{"formula": "rock-salt MgSe", "sg": "Fm-3m", "case": "at 3 GPa", "experimental value": "MgSe (zincblende, F-43m) at ambient pressure: band gap = 4.0 eV", "xc": "r2SCAN", "calculated minimum direct energy gap [eV]": 3.752}
{"formula": "β-lithium antimonide", "case": "(001) in-plane biaxial strain of +1.6%", "experimental value": "Li3Sb (Fm-3m): smallest direct gap = 3.1 eV (film, optical)", "xc": "HSE06@PBE", "calculated minimum direct energy gap [eV]": 2.929}
{"formula": "PbZn2S2Se", "sg": "I-4m2, no. 119", "case": "same cell size and shape as CdZn2S2Se", "xc": "HSE06@PBE", "calculated minimum direct energy gap [eV]": 1.807}
{"formula": "stishovite (SiO2)", "sg": "P42/mnm", "case": "at 8 GPa", "experimental value": "SiO2 (P42/mnm) at ambient pressure: optical gap = 8.75 eV (single crystal, 290 K, optical absorption threshold)", "xc": "GW (G0W0 from PBE)", "calculated minimum direct energy gap [eV]": 8.416}